- In2Ga3AlN6 in Cm, -3% biaxial strain in the (001) plane: HSE06@PBE theoretical smallest valence-to-conduction band gap at the same k-point 2.171 eV
- CdTe, fixed HgTe cell: hybrid DFT (HSE06) theoretical smallest valence-to-conduction band gap at the same k-point 1.425 eV [experiment: unstrained CdTe (zincblende, F-43m): band gap = 1.4 eV]
- CdZnS2 in P3m1, +4.5% biaxial strain in the (11-20) plane, other dimensions held: GLLB-SC theoretical smallest valence-to-conduction band gap at the same k-point 2.200 eV
- Sr2H3I in P-3m1, -1% [1-100] uniaxial strain: DFT (r2SCAN) theoretical smallest valence-to-conduction band gap at the same k-point 3.238 eV
- ordered In0.75Ga0.25Se0.75S0.25 in P3m1: DFT (LDA) theoretical smallest valence-to-conduction band gap at the same k-point 0.333 eV
- KYCd2Cl8 in Cm: HSE06@PBE theoretical smallest valence-to-conduction band gap at the same k-point 4.603 eV
- InScO3 in R32, on the lattice of InGaO3: DFT (LDA) theoretical smallest valence-to-conduction band gap at the same k-point 3.409 eV
- Sb4SeTe5, sheet, +0.5% biaxial strain in its plane: DFT (PBEsol) theoretical smallest valence-to-conduction band gap at the same k-point 0.866 eV
- Na2Hf3Cl8 in R3m, +4.5% equibiaxial strain in (11-20), other strain components zero: PBE0@PBE theoretical smallest valence-to-conduction band gap at the same k-point 1.754 eV
- RbLiIBr in R3m: B3LYP theoretical smallest valence-to-conduction band gap at the same k-point 5.021 eV
- ZnS in P3m1: HSE06@PBE theoretical smallest valence-to-conduction band gap at the same k-point 3.167 eV [experiment: ZnS (sphalerite, F-43m): band gap = 3.8 eV (p-type)]
- Si3N4 in Fd-3m, on the lattice of Ge3N4: HSE06@PBE theoretical smallest valence-to-conduction band gap at the same k-point 3.877 eV [experiment: unstrained Si3N4 (cubic spinel, Fd-3m): band gap = 4.8 eV (powder, soft X-ray absorption and emission spectroscopy)]